First-principles data

## ordered Hf$_{0.5}$Zr$_{0.5}$C(10-10) slab (R-3m), thickness t = 3.8 Å
DFT-PBE results
ionization energy: 3.66 eV

## Ge2S3Se, sheet
DFT-PBEsol results
remark: doubtful
ionization energy: 5.81 eV

## lithium niobite (LiNbO$_{2}$), (11-20) slab, thickness t = 5.7 Å
DFT-HSE06 results
ionization energy: 3.05 eV

## sphalerite (zinc monosulfide), (110) slab, thickness t = 5.7 Å
DFT (LDA) results
ionization energy: 6.24 eV
experiment: ionisation energy = 7.5 eV ((110) face, photoemission)

## CdSiN2 (R3m), (11-20) surface, 6.3 Å film
WC results
ionization energy: 5.18 eV

## ordered Hf$_{0.75}$Zr$_{0.25}$Se$_{0.25}$S$_{1.75}$, 2D sheet
DFT-r2SCAN results
ionization energy: 6.50 eV

## indium(II) selenide, Zn$_{\mathrm{In}}$ in a sheet, 1 out of 24
DFT-r2SCAN results
remark: doubtful
ionization energy: 5.95 eV

## indium monoantimonide-I(110) slab, thickness t = 13.7 Å
DFT (LDA) results
ionization energy: 4.69 eV
experiment: ionisation energy = 4.84 eV (single crystal, (110) face, 1x1 surface)

## trimagnesium diphosphide(11-20) slab (P-3m1), thickness t = 12.4 Å
optB88-vdW results
ionization energy: 4.57 eV

## antifluorite dilithium telluride(110) slab, thickness t = 11.5 Å
vdW-DF-cx results
ionization energy: 5.07 eV

## Cu4OS (P-43m), (110) surface, 9.6 Å film
LAK results
ionization energy: 5.31 eV

## ordered Hg$_{0.5}$Zn$_{0.5}$S(11-20) slab (P3m1), thickness t = 5.9 Å
DFT-PBE results
ionization energy: 5.97 eV

## copper silver sulfide(010) slab (Cmcm), thickness t = 10.1 Å
DFT-HSE06 results
ionization energy: 5.53 eV

## BeZnO$_{2}$(110) slab (I-42d), thickness t = 4.5 Å
HSE06@PBE results
ionization energy: 7.73 eV

## CdZn$_{2}$S$_{2}$Se(11-20) slab (P3m1), thickness t = 7.9 Å
DFT-PBEsol results
ionization energy: 5.88 eV

## baddeleyite (zirconium(IV) oxide), (100) slab, thickness t = 15.2 Å
DFT-PBEsol results
ionization energy: 7.28 eV

## rock-salt calcium monotelluride(110) slab, thickness t = 20.0 Å
DFT (LDA) results
ionization energy: 4.21 eV

## Al$_{2}$Ge$_{2}$O$_{7}$(001) slab (C2/c), thickness t = 4.6 Å
DFT-PBE results
ionization energy: 6.60 eV

## Sr$_{2}$HfSnO$_{6}$(100) slab (I4/m), thickness t = 11.4 Å
DFT-PBE results
ionization energy: 6.14 eV

## ordered In$_{0.5}$Al$_{0.5}$P(100) slab (P-4m2), thickness t = 6.0 Å
HSE06@PBE results
ionization energy: 5.77 eV

## Ti2CO2 (I-4m2), sheet, 1 layer
PBE+D3(BJ) results
ionization energy: 6.83 eV

## ordered W$_{0.5}$Mo$_{0.5}$Se$_{0.5}$Te$_{1.5}$ (P2$_{1}$/m), 2D sheet, 1L nanosheet
HSE06@PBE results
remark: doubtful
ionization energy: 4.80 eV

## ordered InTe$_{0.5}$Se$_{0.125}$S$_{0.375}$, 2D sheet
PBE+D3(BJ) results
remark: doubtful
ionization energy: 4.91 eV

## Ir$_{2}$SbAsS$_{2}$(001) slab (P2$_{1}$), thickness t = 11.8 Å
DFT-PBEsol results
ionization energy: 4.98 eV